Within DFT (PBE), ZnCu2 in I4/mmm ((001) biaxial strain, ε = +1%) is found to have a lattice constant a of 2.968 Å, a lattice constant c of 8.665 Å, a density of 8.377 g/cm³, a mean distance to the nearest neighbour of 2.539 Å, a shortest distance from Zn to its first shell of neighbours of 2.556 Å and a longest distance from Zn to its first shell of neighbours of 2.556 Å. Within DFT (PBE), GeSiO4 in Cmmm is found to have a lattice constant a of 6.144 Å, a lattice constant b of 6.207 Å, a lattice constant c of 2.809 Å, a density of 5.106 g/cm³ and a mean distance to the nearest neighbour of 1.829 Å. Within DFT (r2SCAN), CoPt4Pd3Si8 in Pm is found to have a lattice constant a of 5.518 Å, a lattice constant b of 3.514 Å, a lattice constant c of 11.97 Å, a density of 9.893 g/cm³, a mean distance to the nearest neighbour of 2.382 Å and a β of the conventional cell of 90.25 °. Within DFT (PBE), Mg6ZnS7 in R-3m (under uniaxial strain of -0.75% in the [0001] direction) is found to have a lattice constant a of 3.689 Å, a lattice constant c of 62.60 Å, a density of 2.941 g/cm³, a mean distance to the nearest neighbour of 2.596 Å, a shortest distance from Mg to its first shell of neighbours of 2.603 Å and a longest distance from Mg to its first shell of neighbours of 2.612 Å. Within DFT (PBEsol), GaAlAs2 in P1 is found to have a lattice constant a of 4.011 Å, a lattice constant b of 6.944 Å, a lattice constant c of 7.724 Å, a density of 4.452 g/cm³ and a mean distance to the nearest neighbour of 2.458 Å. AgMnFeF6 in P321 was studied in PBE+U, where its lattice constant a equals 9.312 Å and its lattice constant c equals 5.270 Å. Within PBE+D3(BJ), WMoS2Se2 in P-6m2 ((0001) biaxial strain, ε = +1.2%) is found to have a lattice constant a of 3.252 Å, a lattice constant c of 12.37 Å, a density of 7.356 g/cm³, a mean distance to the nearest neighbour of 2.477 Å, a shortest distance from Se to its first shell of neighbours of 2.529 Å and a longest distance from Se to its first shell of neighbours of 2.529 Å. Al2Se3 (aluminium selenide) in R3 ((0001) biaxial strain, ε = +0.75%) was studied in DFT (r2SCAN), where its lattice constant a equals 6.754 Å, its lattice constant c equals 19.21 Å, its density equals 3.819 g/cm³, its mean distance to the nearest neighbour equals 2.352 Å, its shortest distance from Se to its first shell of neighbours equals 2.283 Å and its longest distance from Se to its first shell of neighbours equals 2.724 Å. In experiments on unstrained Al2Se3 (defect wurtzite, P63mc), the density is 3.91 g/cm³. Within r2SCAN+D3(BJ), WMo3S8 in Pmm2 ((010) biaxial strain, ε = -0.75%) is found to have a lattice constant a of 3.145 Å, a lattice constant b of 12.37 Å, a lattice constant c of 5.450 Å, a density of 5.701 g/cm³, a mean distance to the nearest neighbour of 2.395 Å and a shortest distance from W to its first shell of neighbours of 2.393 Å. SnSi4C3Ge2 in R3m (at a pressure of 4.5 GPa) was studied in DFT (PBEsol), where its lattice constant a equals 3.407 Å, its lattice constant c equals 43.74 Å, its density equals 4.670 g/cm³, its mean distance to the nearest neighbour equals 1.991 Å, its shortest distance from Sn to its first shell of neighbours equals 2.120 Å and its longest distance from Sn to its first shell of neighbours equals 2.120 Å. Hf2ZrNbO8 in Pmm2 (-1% biaxial strain in the (001) plane) was studied in DFT (PBE), where its lattice constant a equals 3.555 Å, its lattice constant b equals 3.556 Å, its lattice constant c equals 10.46 Å, its density equals 8.406 g/cm³, its mean distance to the nearest neighbour equals 2.051 Å and its shortest distance from O to its first shell of neighbours equals 2.032 Å. ilmenite-type MnNiO3 was studied in PBE+U, where its lattice constant a equals 4.978 Å and its lattice constant c equals 13.77 Å. As measured, MnNiO3 (R-3) has a = 4.905 Å (ilmenite, 298 K). Within DFT (PBE), Th2S3-type titanium sesquioxide ((001) biaxial strain, ε = +1%) is found to have a lattice constant a of 7.957 Å, a lattice constant b of 2.881 Å, a lattice constant c of 8.133 Å, a density of 5.120 g/cm³, a mean distance to the nearest neighbour of 2.050 Å and a shortest distance from O to its first shell of neighbours of 2.005 Å. Experiment gives Ti2O3 (Pnma) a = 7.824, b = 2.85, c = 8.121 Å (powder, synchrotron X-ray diffraction, on the paper's own axes). Experiment gives unstrained Ti2O3 (R-3c) a density of 4.585 g/cm³ (X-ray density). MoSeTe in P-6m2 was studied in PBE+D3(BJ), where its lattice constant a equals 3.383 Å, its lattice constant c equals 13.21 Å, its density equals 7.674 g/cm³ and its mean distance to the nearest neighbour equals 2.625 Å. TeSe5 in C2 (at a pressure of 3 GPa) was studied in DFT (PBE), where its lattice constant a equals 7.058 Å, its lattice constant b equals 4.046 Å, its lattice constant c equals 10.57 Å, its density equals 5.750 g/cm³, its mean distance to the nearest neighbour equals 2.489 Å and its shortest distance from Se to its first shell of neighbours equals 2.437 Å. zinc-blende ZnS in F-43m (+1.6% uniaxial strain along [111]) was studied in DFT (PBEsol), where its lattice constant a equals 5.374 Å, its density equals 4.171 g/cm³, its mean distance to the nearest neighbour equals 2.324 Å, its shortest distance from Zn to its first shell of neighbours equals 2.324 Å, its longest distance from Zn to its first shell of neighbours equals 2.336 Å and its mean transverse strain equals -0.379 %. Measurements on unstrained ZnS (sphalerite, F-43m) find a = 5.406 Å (synthetic). Measurements on unstrained ZnS (α, cubic, F-43m) find a density of 4.09 g/cm³ (293 K). LuNi2B2C (lutetium nickel borocarbide) in I4/mmm (under uniaxial strain of +1.5% in the [110] direction) was studied in DFT (PBEsol), where its lattice constant a equals 3.455 Å, its lattice constant c equals 10.40 Å, its density equals 8.719 g/cm³, its mean distance to the nearest neighbour equals 1.834 Å, its shortest distance from Lu to its first shell of neighbours equals 2.424 Å and its longest distance from Lu to its first shell of neighbours equals 2.463 Å. As measured, unstrained LuNi2B2C (I4/mmm) has a = 3.463 Å (298 K). InGaBi2 in R3m ((0001) biaxial strain, ε = -0.8%) was studied in DFT (LDA), where its lattice constant a equals 4.528 Å, its lattice constant c equals 22.59 Å, its density equals 7.485 g/cm³, its mean distance to the nearest neighbour equals 2.750 Å, its shortest distance from In to its first shell of neighbours equals 2.835 Å and its longest distance from In to its first shell of neighbours equals 2.875 Å. Ga2AlN3 in P3m1 ((0001) biaxial strain, ε = -1.5%) was studied in DFT (PBEsol), where its lattice constant a equals 3.111 Å, its lattice constant c equals 15.48 Å, its density equals 5.334 g/cm³, its mean distance to the nearest neighbour equals 1.907 Å, its shortest distance from Al to its first shell of neighbours equals 1.892 Å and its longest distance from Al to its first shell of neighbours equals 1.896 Å. Within PBE+D3(BJ), Mo3SnS4Se4 in Pmm2 ((010) biaxial strain, ε = -0.75%) is found to have a lattice constant a of 3.219 Å, a lattice constant b of 12.43 Å, a lattice constant c of 5.916 Å, a density of 5.969 g/cm³, a mean distance to the nearest neighbour of 2.468 Å and a shortest distance from Se to its first shell of neighbours of 2.532 Å. SnGeS3Se in Ima2 ((001) biaxial strain, ε = +1.5%) was studied in DFT (r2SCAN), where its lattice constant a equals 7.654 Å, its lattice constant b equals 10.36 Å, its lattice constant c equals 7.006 Å, its density equals 4.381 g/cm³, its mean distance to the nearest neighbour equals 2.485 Å and its shortest distance from Se to its first shell of neighbours equals 2.585 Å. Within DFT (PBEsol), SnGe3 in R3m is found to have a lattice constant a of 4.170 Å, a lattice constant c of 20.49 Å, a density of 5.434 g/cm³, a mean distance to the nearest neighbour of 2.507 Å, a shortest distance from Ge to its first shell of neighbours of 2.454 Å and a longest distance from Ge to its first shell of neighbours of 2.647 Å. TiSi2C3 in P6_3mc was studied in DFT (PBEsol), where its lattice constant a equals 3.139 Å, its lattice constant c equals 15.70 Å, its density equals 3.472 g/cm³ and its mean distance to the nearest neighbour equals 1.911 Å. kagome LuMn6Sn6 ((0001) biaxial strain, ε = +2%) was studied in DFT (PBE), where its lattice constant a equals 5.539 Å, its lattice constant c equals 8.876 Å, its density equals 8.570 g/cm³, its mean distance to the nearest neighbour equals 2.767 Å, its shortest distance from Lu to its first shell of neighbours equals 2.958 Å and its longest distance from Lu to its first shell of neighbours equals 3.539 Å. As measured, unstrained LuMn6Sn6 (P6/mmm) has a = 5.507, c = 8.994 Å. Mg5ZnO6 in C2/m ((001) biaxial strain, ε = -1%) was studied in DFT (PBE), where its lattice constant a equals 9.894 Å, its lattice constant b equals 2.986 Å, its lattice constant c equals 8.564 Å, its density equals 4.099 g/cm³, its mean distance to the nearest neighbour equals 2.106 Å and its shortest distance from O to its first shell of neighbours equals 2.095 Å. Within DFT (PBE), CdHgPCl in P3m1 is found to have a lattice constant a of 4.390 Å, a lattice constant c of 7.096 Å, a density of 5.319 g/cm³ and a mean distance to the nearest neighbour of 2.569 Å. hcp cobalt ((0001) biaxial strain, ε = +0.8%) was studied in DFT (PBE), where its lattice constant a equals 2.511 Å, its lattice constant c equals 4.014 Å, its density equals 8.927 g/cm³, its mean distance to the nearest neighbour equals 2.476 Å, its shortest distance from Co to its first shell of neighbours equals 2.476 Å and its longest distance from Co to its first shell of neighbours equals 2.511 Å. In experiments on unstrained Co (hcp, P63/mmc), a = 2.507, c = 4.07 Å (298 K, average of several determinations). In experiments on unstrained Co (hexagonal, P63/mmc), the density is 8.9 g/cm³ (298 K). TiWO5 in Pmn21 was studied in DFT (PBE), where its lattice constant a equals 3.802 Å, its lattice constant b equals 3.940 Å, its lattice constant c equals 12.65 Å, its density equals 5.462 g/cm³, its mean distance to the nearest neighbour equals 1.807 Å and its shortest distance from W to its first shell of neighbours equals 1.758 Å. Within DFT (r2SCAN), Hf4ZrNbN6 in P3m1 is found to have a lattice constant a of 3.184 Å, a lattice constant c of 15.67 Å, a density of 11.85 g/cm³, a mean distance to the nearest neighbour of 2.236 Å, a shortest distance from Nb to its first shell of neighbours of 2.267 Å and a longest distance from Nb to its first shell of neighbours of 2.268 Å. GaAl2As3 in I-4m2 (+1% biaxial strain in the (001) plane) was studied in DFT (PBE), where its lattice constant a equals 4.103 Å, its lattice constant c equals 17.02 Å, its density equals 4.040 g/cm³, its mean distance to the nearest neighbour equals 2.491 Å, its shortest distance from Al to its first shell of neighbours equals 2.489 Å and its longest distance from Al to its first shell of neighbours equals 2.492 Å. Within rev-vdW-DF2, TaSn2S6 in P-3m1 is found to have a lattice constant a of 3.575 Å, a lattice constant c of 17.62 Å, a density of 5.199 g/cm³ and a mean distance to the nearest neighbour of 2.549 Å. Within DFT (PBEsol), Nb2SC in Imm2 is found to have a lattice constant a of 3.039 Å, a lattice constant b of 3.157 Å, a lattice constant c of 10.99 Å, a density of 7.237 g/cm³ and a mean distance to the nearest neighbour of 2.325 Å.